Calculated properties

La2Ni4AuSb3 [P-4m2], Cd substituting for Au, 1 in 4 | r2SCAN+rVV10 | energy of substitution 0.23 eV
MnNi2Al3, (110) film, about 8 Å thick, with Ga for the outermost Al | LDA | WF 4.90 eV
In5GaP3As3 [Cm] | r2SCAN | calculated maximum bandgap in the neighbourhood of the Fermi energy 0.582 eV | calculated HOMO-LUMO gap 0.582 eV
Co2Pt2Ni3 [R-3m, rhombohedral] | PBEsol | C13 138.3 GPa | C33 413.3 GPa | C44 95.03 GPa | maximum atom-resolved spin moment 1.814 Bohr magnetons | Poisson's ratio νH in the Hill approximation 0.297
OsAl2 [I4/mmm], (100) surface, 9.5 Å film | LDA (remark: doubtful: it includes the strain energy of another functional's geometry) | specific surface energy 3.20 J m-2
Mg3WPt12 [P4/mmm], neutral Pt vacancy (site 5 of 5), 32-atom cell, from the pure elements | HSE06 (remark: doubtful: it includes the strain energy of another functional's geometry) | ΔEf 1.91 eV
hcp Y | r2SCAN | mean atomic volume 33.5 Å3/atom; vs measured: volume 33.01 Å³/atom (diffraction)
TiNb3Co8 [P3m1, trigonal], neutral Nb vacancy defect (next to 12 Co and 4 Nb), pure-element reservoirs, 36-atom supercell | r2SCAN (remark: doubtful) | ΔEf 2.30 eV
TiNb2N3 [P-6m2, hexagonal] | PBEsol | min. optical phonon freq. at Γ (imag. as negative) 166.5 1/cm
In3Al2Sb5 [I-4m2, tetragonal] | r2SCAN+D3(BJ) | mean atomic volume 32.3 Å3/atom
SnGeN2 [Ima2, orthorhombic], Bi-on-Sn substitution, 1 out of 8 | PBEsol | cell length a 5.627 Å | unit-cell parameter b 7.706 Å | unit cell dimension c 5.099 Å | mean dopant–neighbour distance over the 3 closest atoms 2.373 Å | relative variation of the volume per atom 0.242 %
Sc5S2 [C2/c], (110) surface, 11.0 Å film | SevenNet-0 (machine-learned potential) | specific surface energy 1.04 J m-2